In the lab, unstrained NaCuSe (P4/nmm) shows a volume of 19.11 Å³/atom (diffraction). RPBE gives NaCuSe in P4/nmm (-1.2% uniaxial strain along [110]) an atomic volume of 21 Å³ per atom.
DFT (PBE) gives VGeSi in I4mm an atomic volume of 14 Å³ per atom.
PET-OMat-S (machine-learned potential) predicts that CuPt2FeO4 in C2/m (remark: doubtful: it relaxed to a cell whose proportions differ from the given one's by over 8%) has an atomic volume of 12 Å³ per atom.
DFT (PBE) predicts that scandium orthoniobate in P-4m2 has an atomic volume of 11 Å³ per atom.